First-principles data

[EAM (force field)] Co4 Pt1 Ti1 in F4̄3m (remark: without LO-TO splitting): top zone-centre optical mode = 446 1/cm
[DFT-PBEsol] Fe2 Mn5 Ni7 in P4/mmm, +2.4% (001) biaxial strain: N(E) within ~0.4 eV of EF = 0.910 states/eV per atom, spin polarisation of the electronic states near the Fermi level = -34.66 %, maximum spin magnetic moment on a single atom = 3.482 μB, average in-plane normal stress (+ tensile, − compressive) = 5.816 GPa
[rSCAN] Sr2AgBi in P4/mmm, started as P4/mmm (form 2) (remark: doubtful: it includes the strain energy of another functional's geometry): formation energy = -0.7 eV/atom
[hybrid DFT (HSE06)] Cr2 Cu1 Se4 in Fd3̄m, -2.25% uniaxial strain parallel to [111]: net magnetization = 0.8 Bohr magnetons per atom; vs observed: unstrained Cr2 Cu1 Se4 (spinel, Fd-3m): saturation moment per atom = 0.706 μB (4 K)
[hybrid DFT (HSE06)] Hf1 O6 Pb2 Sr1 in F4̄3m: calculated smallest direct gap = 4.195 eV, optical transition energy (median) = 8.527 eV
[PET-OMat-S (machine-learned potential)] Ga4AlInN6 in Cmmm, -0.8% uniaxial strain along [001]: volume per atom = 10 Å³ per atom
[DFT (LDA)] Nb1 Pd2 in Immm: N(E) within ~0.2 eV of EF = 0.629 states/eV per atom, Fermi-surface average of vF = 5.394 10⁵ m/s
[SevenNet-0 (machine-learned potential)] Cu4 S4 Zr1 in I4̄2m: C44 = 26.11 GPa, isotropic Poisson ratio (VRH) = 0.351, longitudinal sound speed in the polycrystalline material = 4.927 km s⁻¹, transverse sound velocity vt of the polycrystalline aggregate = 2.359 km s⁻¹, Debye temperature from elastic wave velocities = 296.4 K
[DFT (r2SCAN)] V2GaC in P63/mmc, +2% biaxial strain in the (0001) plane, other dimensions held: N(E) within ~0.2 eV of EF = 0.574 states/eV per atom, energy relative to the unstrained structure = 11.95 meV/atom, average in-plane normal stress (+ tensile, − compressive) = 7.875 GPa
[HSE12] Al4 Ca1 Ir1 Si2 in P4/mmm, +1.2% [100]/[001] shear strain: calculated band gap = 0.0 eV
[LAK] Au1 Rh3 in Cmmm: N(E) within ~0.2 eV of EF = 1.548 states/eV per atom, Fermi-surface average of vF = 3.312 10⁵ m/s
[DFT (r2SCAN)] Co1 Ni1 Sc6 in Fmmm: N(E) within ~0.4 eV of EF = 1.274 states/eV per atom
[SevenNet-l3i5 (machine-learned potential)] MgCdRh8Zn4Sn2 in I4/mmm, on the lattice of MgCdRh8Zn4Ge2: K0 = 222 GPa
[SevenNet-0 (machine-learned potential)] Cs2 F5 Na1 Nb1 O1 in I4mm, +1% uniaxial deformation along [110], cell otherwise fixed: energy relative to the unstrained structure = 0.304 meV/atom, uniaxial stress (+ tensile, − compressive) = 0.529 GPa
[DFT-PBEsol] Ni1 Pt2 Si3 Ti3 in P3m1, -1% uniaxial strain parallel to [112̄0]: volume per atom = 16 Å³ per atom
[HSE06+D3] CS₂ (carbon disulfide) in P4₂/mnm (remark: without LO-TO splitting): top zone-centre optical mode = 1552 1/cm; vs observed: CS2 (Cmce): highest zone-centre phonon = 1530 cm⁻¹ (ATR infrared)
[DFT (r2SCAN)] Cu6 Se1 in R3̄m: formation energy = 0.1 eV/atom
[MACE-MPA-0 (machine-learned potential)] Cu4ReTe3Se in Cm: formation energy = 0.1 eV/atom
[r2SCAN+SOC] Nb2 S3 Se3 W1 in P3m1: calculated band gap = 0.0 eV
[SevenNet-0 (machine-learned potential)] As1 C2 Hf4 Se1 in P6̄m2: volume per atom = 16 Å³ per atom
[HSE06+D3] C4H7N3Te2 in P21/c (remark: doubtful: the cells may differ in a second way, such as a distortion that only some of them made, so their differences needn't come from the stated change): calculated smallest direct gap = 1.389 eV, harmonic average of the effective mass of holes over crystal directions = 1.145 m0
[DFT-PBEsol] Ce2 Cu1 Ru1 Si2 in P4̄m2, -0.75% (001) biaxial strain (remark: doubtful): N(E) within ~0.2 eV of EF = 2.288 states/eV per atom
[hybrid DFT (HSE06)] Sr₂AlNbO₆ (strontium aluminum niobate) in Fm3̄m, +2.25% (111) biaxial strain: volume per atom = 12 Å³ per atom
[TM] Au7 Ti5 in C2/m (remark: doubtful: it includes the strain energy of another functional's geometry): formation energy = -0.3 eV/atom